Simulation summary

r2SCAN meta-GGA gives Na2Mn2AsSb (P4mm) (remark: not the ground state) a N(E) within ~0.2 eV of E_F of 0.581 states/eV per atom, a spin polarization near the Fermi level of -19.32 % and a maximum spin magnetic moment on a single atom of 3.521 Bohr magnetons.
PET-OMat-S (machine-learned potential) predicts that RuFe6 (C2/m) has a volume of 12.0 Å^3/atom.
DFT (PBEsol) gives InGaNAs (Pmm2) (ε_biax = -3% in the (100) plane) a N(E) within ~0.2 eV of E_F of 0.162 states/eV per atom, a mean carrier speed at the Fermi energy of 3.630 10⁵ m/s and a direction-averaged in-plane stress σ_ip (positive for tension) of -4.288 GPa.
When InAs (F-43m) is measured, the volume is 27.79 Å³/atom (diffraction). GFN1-xTB (tight binding) predicts that wurtzite indium arsenide has a volume of 28.1 Å^3/atom.
In experiments on unstrained Rh2O3 (III, Pbca), the band gap is 1.2 eV. HSE06@PBE gives alpha-rhodium(III) oxide (ε_biax = +1.6% in the (0001) plane) a calculated direct gap E_g,dir of 2.044 eV.
HSE06@PBE gives a sheet of InSb3Te6 (remark: doubtful) a VBM depth below vacuum of 5.02 eV.
DFT (PBE) predicts that AgBiGe2P4 (I-4) (+2% biaxial strain parallel to (001), zero out-of-plane strain) has a calculated energy band gap of 0.00 eV.
DFT (PBEsol) gives RbAu4In2 (I4/mcm) ([001] axis strained uniaxially by +0.8%) a N(E) within ~0.4 eV of E_F of 0.361 states/eV per atom, an elastic strain energy of 0.508 meV per atom and a uniaxial stress (tension positive) of 0.648 GPa.
DFT (PBE) gives GaAlSb2 (Cm) (remark: doubtful) an average electron effective mass of 0.14 m0.
DFT (PBE) gives HfWSi2 (P4/mmm) a density of 10.88 g/cm³, a mean nearest-neighbor separation of 2.682 Å, a unit-cell parameter a of 3.143 Å, a lattice parameter c of 6.470 Å and a ⟨d⟩ from the W site to its 12 NNs of 2.787 Å.
Measurements on unstrained GaN (2H, P63mc) find a band gap of 3.4 eV. DFT (PBEsol) predicts that wurtzite gallium nitride (ε_biax = -1.5% in the (0001) plane) has a calculated energy band gap of 1.95 eV.
DFT (PBE) gives WMo (Cmmm) (remark: without LO-TO splitting) a highest Γ-point phonon frequency of 243 1/cm.